Within DFT (PBEsol), ScCuS2 (P3m1, no. 156) is found to have a cell volume per atom of 17.5 Å³/atom. Experimentally, it has a volume of 18.40 Å³/atom (diffraction).
beta-Sn (I41/amd) (+1.6% biaxial strain in the (001) plane) was studied in DFT (PBEsol), where its bulk resistivity at room temperature equals 10.0 μΩ·cm. Measurements on unstrained Sn (body-centred tetragonal, I41/amd) find a resistivity of 11.5 μΩ cm (298 K).
Within DFT (LDA), Ga3AlP4 (P-4m2) is found to have a cell volume per atom of 20.1 Å³/atom.
zincblende gallium monophosphide was studied in DFT (PBE), where its calculated minimum direct band gap equals 1.489 eV. In experiments on it, the smallest direct gap is 2.78 eV (298 K, at zone centre).
ZnCdTe2 (P-4m2, no. 115) was studied in DFT (PBEsol) (remark: doubtful), where its relative permittivity ε_r (electronic contribution, averaged over directions) equals 9.460, its directionally averaged lattice thermal conductivity κ_L at 300 K equals 6.271 W m⁻¹ K⁻¹, its κ_lat ⊥ c at 300 K equals 6.540 W m⁻¹ K⁻¹, its lattice contribution to the c-axis thermal conductivity at 300 K equals 5.733 W m⁻¹ K⁻¹, its isotopically pure lattice thermal conductivity κ_pure at 300 K, averaged over x, y and z equals 6.422 W m⁻¹ K⁻¹ and its n_avg (long-wavelength limit, mean over directions) equals 3.076. Experiment gives Cd0.5Zn0.5Te (alloy, F-43m) a thermal conductivity of 2.473 W/(m K) (295 K, photopyroelectric diffusivity and effusivity).
NaNCO (R3m, no. 160) was studied in MACE-MPA-0 (machine-learned potential), where its formation enthalpy equals -1.08 eV per atom. When it is measured, the formation enthalpy is -405 kJ/mol (298.15 K, critically evaluated thermochemical data).
Within HSE06+D3(BJ), BeZnSeTe (P3m1, no. 156) is found to have a calculated band-gap energy of 2.42 eV.
delta′-niobium(III) nitride was studied in DFT (r2SCAN), where its density of electronic states g(E) within roughly 0.2 eV on either side of the Fermi level equals 0.177 states/eV per atom, its Fermi velocity averaged over the Fermi surface equals 4.522 10⁵ m/s, its intraband plasma frequency ω_p (isotropic average) equals 3.096 eV, its free-carrier plasma energy in the ab plane equals 2.895 eV, its ω_p ∥ c equals 3.464 eV and its orientation-averaged ρλ product equals 25.13 10⁻¹⁶ Ω m². As measured, NbN (Fm-3m) has a plasma energy of 10.6 eV (film, ellipsometry) and a plasma energy of 9.15 eV (film, Drude-Lorentz fit to a published dielectric function).
Within DFT (PBE), rhombohedral tetraaluminium tricarbide (+1% (0001) biaxial strain) is found to have a calculated minimum direct band gap of 1.983 eV.
Within DFT (PBEsol), Ta (Im-3m) is found to have a density of electronic states g(E) within roughly 0.2 eV on either side of the Fermi level of 1.306 states/eV per atom and a Fermi velocity averaged over the Fermi surface of 6.119 10⁵ m/s.
Within DFT (LDA), 2H-stannic sulfide (at p = 4.5 GPa) (remark: without LO-TO splitting) is found to have a highest-frequency Γ mode without LO–TO splitting of 337 cm-1. Experimentally, SnS2 (P-3m1) at ambient pressure has a highest zone-centre phonon of 339 cm⁻¹ (single crystal, room-temperature far-infrared reflectivity).
anatase titanium(IV) oxide (I4_1/amd, no. 141) was studied in DFT (PBEsol), where its polycrystalline shear modulus in the Voigt-Reuss-Hill approximation equals 57.62 GPa, its isotropic Young's modulus in the Voigt–Reuss–Hill (VRH) scheme equals 157.0 GPa, its C11 equals 357.6 GPa, its C12 equals 153.0 GPa, its C13 equals 148.7 GPa and its C33 equals 192.4 GPa. Measurements on TiO2 (phase not stated) find a shear modulus of 112 GPa. Measurements on TiO2 (tetragonal) find a Young's modulus of 280 GPa.